Calculated properties

r²SCAN gives InZn2Rh3 [P4/mmm, #123] an E_form of -0.5 eV per atom.

HSE06 predicts that MoNb5 [P-3m1, #164] has a computed energy band gap of 0.0 eV.

rev-vdW-DF2 predicts that Sr2SI2 [P-3m1, #164] has a mh* (harmonic average over directions) of 0.672 m_0, a shear modulus (VRH average) of 10.49 GPa, an E_Hill of 26.62 GPa, an elastic stiffness coefficient c11 of 43.22 GPa and an elastic stiffness coefficient c12 of 12.54 GPa.

rVV10 gives C10H8N2 [P21/c, #14] an average electron effective mass of 4.80 m_0.

rVV10 gives C22H32Se4 [P-1, #2] a mh* (harmonic average over directions) of 1.474 m_0, a shear modulus (VRH average) of 4.37 GPa, an E_Hill of 11.84 GPa and a Poisson's ratio (Voigt–Reuss–Hill average) of 0.354.

r2SCAN+D3(BJ) gives C7H6N2 [P21, #4] (remark: doubtful) a mh* (harmonic average over directions) of 6.902 m_0.

r2SCAN+rVV10 gives OsTe2Br12 [C2/m, #12] an E_form of -0.6 eV per atom.

HSE06 predicts that NbNaO3 [P4mm, #99] (applied [001]–[110] shear of +1.8%) has a computed energy band gap of 3.3 eV. Measurements on unstrained NbNaO3 (Pbcm) find a band gap of 3.78 eV (295 K, spectroscopic ellipsometry).

r2SCAN+rVV10 predicts that Ir2NiSe4 [C2/m, #12] (under uniaxial strain of -1.6% in the [001] direction) has a density of states within about 0.2 eV of the Fermi energy of 0.690 states/eV per atom.

r2SCAN+D3(BJ) predicts that C4F12O5Sb2 [C2/c, #15] has a smallest first-neighbour distance of carbon of 1.252 Å and a longest center-to-vertex distance in the C coordination polyhedron of 1.339 Å.

rev-vdW-DF2 gives SnPt3S4Se4 [P3m1] (at 1 GPa) a V/N of 20 Å3/atom.

AM05 gives SnNiPt5Si2 [I-4m2, #119] (remark: doubtful: it includes the strain energy of another functional's geometry) an E_form of -0.6 eV per atom.

GGA-PBEsol predicts that Na2O [P-3m1, #164] has a V/N of 19 Å3/atom. Measurements on Na2O (Fm-3m) find a volume of 14.25 Å³/atom (diffraction).

GFN1-xTB (tight binding) predicts that ZnPb3Te4 [R-3m, #166] (remark: without LO-TO splitting) has a maximum zone-center phonon frequency (no LO-TO splitting) of 165 cm-1.

PET-OMAD-S (machine-learned potential) gives Bi4Cu3La3 [I-43d, #220] (under uniaxial strain of +1% in the [110] direction) a strain-induced change in total energy of 0.623 meV atom⁻¹ and a uniaxial tensile stress (negative in compression) of 0.824 GPa.

SOGGA gives BiPd2 [Cmc21, #36] a V/N of 18 Å3/atom.